Computed values

r2SCAN gives SrAuSb (P63/mmc) a lowest ω_opt(Γ) (< 0 if imaginary) of 38.95 1/cm.

r2SCAN predicts that Ca2SeS (R-3m) has an average electronic part of the relative permittivity of 4.847, a long-wavelength index of refraction (isotropic average) of 2.201 and a birefringence (ne − no) of -0.004.

r2SCAN predicts that MnGa2S3O (P1) has a magnetic moment per atom of 0.7 Bohr magnetons per atom.

r2SCAN+rVV10 predicts that VSn2S2Se4 (P3m1) (with the lattice vectors of TaSn2S2Se4) has a lowest ω_opt(Γ) (< 0 if imaginary) of -181.0 1/cm.

PBEsol gives Mg2NiAg3 (R-3m) (on the lattice of Mg2NiCu3) a D(E) averaged from about 0.2 eV below to about 0.2 eV above EF of 0.356 states/eV per atom.

PBEsol predicts that Ta4GaSiN2 (P-6m2) has an intrinsic resistivity at 300 K of 54 μΩ-cm.

MACE-MPA-0 (machine-learned potential) gives ScZrNi2 (P4/mmm) a c44 of 36.21 GPa, a ν_VRH of 0.341, a polycrystalline longitudinal sound velocity of 5.046 km/s, an isotropic aggregate VS of 2.481 km/s and a θD^el of 325.6 K.

PBEsol predicts that InBiTa2O8 (P-1) has a V/N of 13 Å^3/atom.

HSE06 gives InGa3P2As2 (P-4m2) a computed E_gap of 1.5 eV.

r2SCAN predicts that SrCa2As2 (P-3m1) (+2.4% biaxial strain parallel to (0001)) has a static dielectric constant of 14.

PBEsol gives barium zincate (BaZnO2) (Cmcm) (-1% biaxial strain parallel to (001)) a V/N of 15 Å^3/atom. Measurements on unstrained BaZnO2 (P3121) find a volume of 16.84 Å³/atom (diffraction).

CAM-B3LYP predicts that CsSnGaF6 (P1) (uniaxial strain ∥ [001]: -1.2%) (remark: doubtful: this method may have relaxed the cell to another structure than the given one) has a computed minimum direct band gap of 9.145 eV.

r2SCAN predicts that CuNb2S5O (P1) ([010] axis strained by +4.5%, remaining dimensions unchanged) has a D(E) averaged from about 0.2 eV below to about 0.2 eV above EF of 0.279 states/eV per atom, a ΔE vs. the undeformed cell of 11.22 meV atom⁻¹ and an axial stress under uniaxial loading (tensile positive) of 3.692 GPa.

SevenNet-0 (machine-learned potential) gives CsBaCO3F (P-6m2) (remark: without LO-TO splitting) a highest Γ-point phonon frequency of 1386 1/cm.

r2SCAN+SOC gives SrCuSn (P4/nmm) a D(E) averaged from about 0.2 eV below to about 0.2 eV above EF of 0.496 states/eV per atom.

CHGNet 0.3.0 (machine-learned potential) predicts that calcium telluride (CaTe) (P63/mmc) has a lowest ω_opt(Γ) (< 0 if imaginary) of 49.80 1/cm.

r2SCAN+D3(BJ) gives BeGeN2 (I-42d) (remark: doubtful: it includes the strain energy of another functional's geometry) a formation enthalpy of -0.8 eV/atom.

r2SCAN+rVV10 predicts that NiAsTe (Pmn21) has a formation enthalpy of -0.2 eV/atom.

LDA gives HgAl2 (Fm-3m) a lowest ω_opt(Γ) (< 0 if imaginary) of 206.4 1/cm.

r2SCAN+D3(BJ) predicts that SrMgIn2 (Fm-3m) has a V/N of 27 Å^3/atom.

r2SCAN predicts that Ru5Pb3 (Cmmm) has a mass per unit volume of 13.64 g/cm³, a mean nearest-neighbour (NN) spacing of 2.768 Å, a lattice parameter a of 6.513 Å, a b of 9.259 Å, a c-axis lattice parameter of 4.550 Å and a first-shell ⟨d⟩ at the Ru site of 2.962 Å.

r2SCAN predicts that ScInAl2N4 (R3m) (+1.5% biaxial strain in the (0001) plane) has a lattice strain perpendicular to the (0001) planes of -0.527 %.

EAM (force field) gives PtAu5 (C2/m) (at 4 GPa) a V/N of 17 Å^3/atom.

HSE06 gives HgZn2S2Te (P3m1) a formation enthalpy of -0.6 eV/atom.

LDA gives Zr3Sb2O3 (Cmcm) (remark: doubtful: it includes the strain energy of another functional's geometry) a formation enthalpy of -1.9 eV/atom.

optB86b-vdW+SOC predicts that Mn2PtGe (P4/mmm) (-3.6% uniaxial strain along [100], other dimensions held) has a D(E) averaged from about 0.2 eV below to about 0.2 eV above EF of 0.789 states/eV per atom, a largest single-site spin moment (m_max) of 2.898 Bohr magnetons and a maximum on-site orbital magnetic moment (absolute value) of 0.040 Bohr magnetons.

MACE-MPA-0 (machine-learned potential) predicts that Ba2Cu2HfSeS4 (C2/m) has an isotropic aggregate VS of 2.145 km/s and a θD^el of 247.8 K.

PBEsol predicts that Sc2VC2 (C2/c) has a compression modulus of 142 GPa.

PBEsol predicts that Cd4SnSiO8 (P2/m) (remark: doubtful: the cell and its end members may not have kept one structure) has an energy relative to the composition-weighted average of Cd2SnO4 and Cd2SiO4 in their Pbam forms of 23.41 meV atom⁻¹.

r2SCAN predicts that MoAlSi (P3212) (with the lattice vectors of TaAlSi) has an ab-plane electron-phonon resistivity at 300 K of 98.08 μΩ-cm, a ρc (phonon-limited, 300 K) of 41.64 μΩ-cm, an electron-phonon coupling strength λ of 0.477 and an electron MFP at 300 K of 3.215 nm.

r2SCAN predicts that molybdenum dinitride (MoN2) (P-6m2) (+2.25% biaxial strain parallel to (0001)) has a ΔE vs. the undeformed cell of 18.83 meV atom⁻¹ and an avg. in-plane stress (+ = tension) of 13.79 GPa.

DD-r2SCANH predicts that Ca4Bi6O13 (Amm2) (at 15 GPa) has a computed E_gap of 3.2 eV. As measured, Ca4Bi6O13 (Amm2) at ambient pressure has a band gap of 2.82 eV (powder, diffuse reflectance).